Simulation summary

Formula, Space group, Case, experiment, Method, Cell volume per atom [Å^3/atom]
SnGeSe2, "Pmn2_1, orthorhombic", -, -, DFT-LDA, 23.4
tungsten rhenium oxide (W3ReO12), "Amm2, orthorhombic", -, -, PET-OMAD-S (machine-learned potential), 13.7
cobalt nickel oxide (CoNi3O4), "P2/m, monoclinic", -, -, DFT (PBEsol), 8.8
tungsten molybdenum sulfide (WMoS4), "P-6m2, hexagonal", P = 0.5 GPa, -, SevenNet-0+D3(BJ) (machine-learned potential), 17.0
Na5Cl4Br, "R-3m, rhombohedral", +1.2% (0001) biaxial strain, -, DFT (PBEsol), 23.0
Sn2GeSi, "Pmm2, orthorhombic", +3% (001) biaxial strain, -, DFT (PBEsol), 28.4
wurtzite CdS, P63mc, -, volume 25.12 Å³/atom (diffraction), r2SCAN meta-GGA, 25.5
Zr4SiC, Imma, +1.6% biaxial strain in the (001) plane, -, DFT (PBEsol), 19.8